{"compound": "CaPbTe2", "space_group": "P4/mmm, #123", "method": "MS-PBEl", "volume [Å³ per atom]": 34.1}
{"compound": "ScTi2Zn6", "space_group": "P6/mmm", "system": "on the lattice of ScZr2Zn6", "method": "DFT (r2SCAN)", "density of states within about 0.2 eV of the Fermi level [states/eV per atom]": 0.750}
{"compound": "Zr3TiAg2Cu2", "space_group": "I4mm", "method": "BEEF-vdW", "volume [Å³ per atom]": 18.5}
{"compound": "LiAuH2", "space_group": "R-3m, #166", "method": "DFT-PBEsol", "volume [Å³ per atom]": 10.0}
{"compound": "MgZn4Se2Te3", "space_group": "R3m", "system": "-2% uniaxial strain along [1-100]", "method": "SevenNet-l3i5 (machine-learned potential)", "volume [Å³ per atom]": 27.9}
{"compound": "Rb2CdZrO4", "space_group": "I-4, #82", "method": "DFT-PBEsol", "formation energy [eV per atom]": -2.07}
{"compound": "NbW5Ta2", "space_group": "I4/mmm, #139", "method": "PET-OMAD-S (machine-learned potential)", "remark": "without LO-TO splitting", "highest zone-center phonon frequency [cm⁻¹]": 244}
{"compound": "ordered Sc0.5Al0.5N", "space_group": "R3m, #160", "method": "PET-MAD-S 1.6 (machine-learned potential)", "volume [Å³ per atom]": 12.4}
{"compound": "Au2Ag2In", "space_group": "C2/m, #12", "method": "rMS-RPBEl", "formation energy [eV per atom]": -0.13}
{"compound": "BiSbSe3", "space_group": "P2/m", "method": "r²SCAN+D3(BJ)", "formation energy [eV per atom]": -0.35}
{"compound": "wurtzite-kesterite Cu2ZnSiS4", "system": "+2.4% biaxial strain in the (100) plane", "method": "SevenNet-l3i5 (machine-learned potential)", "volume [Å³ per atom]": 18.8, "measured": "unstrained Cu2ZnSiS4 (Pmn21): volume = 18.26 Å³/atom (296 K, diffraction)"}
{"compound": "W2SnS3Se3", "space_group": "Cm, #8", "system": "-1.6% biaxial strain in the (001) plane", "method": "r²SCAN+D3(BJ)", "lattice constant a [Å]": 17.67, "lattice constant b [Å]": 3.296, "lattice constant c [Å]": 6.676, "density [g/cm³]": 7.365, "mean distance to the nearest neighbour [Å]": 2.487, "shortest distance from S to its first shell of neighbours [Å]": 2.449}
{"compound": "YAgS2", "space_group": "P2_12_12_1, #19", "method": "DFT (r2SCAN)", "volume [Å³ per atom]": 22.2}
{"compound": "Cd5Se3Te2", "space_group": "R3m", "method": "hybrid DFT (HSE06)", "computed band gap [eV]": 0.99, "measured": "CdSe0.6Te0.4 (hexagonal, P63mc): band gap = 1.55 eV (film, optical absorption)"}
{"compound": "Ra2ZrSnO6", "space_group": "Fm-3m, #225", "system": "-1% biaxial strain in the (001) plane", "method": "DFT-PBEsol", "energy relative to the unstrained cell [meV/atom]": 2.959, "mean in-plane stress, positive in tension [GPa]": -3.287}
{"compound": "ZrSe5", "space_group": "Cmcm", "method": "r²SCAN+D3(BJ)-ATM", "volume [Å³ per atom]": 26.5}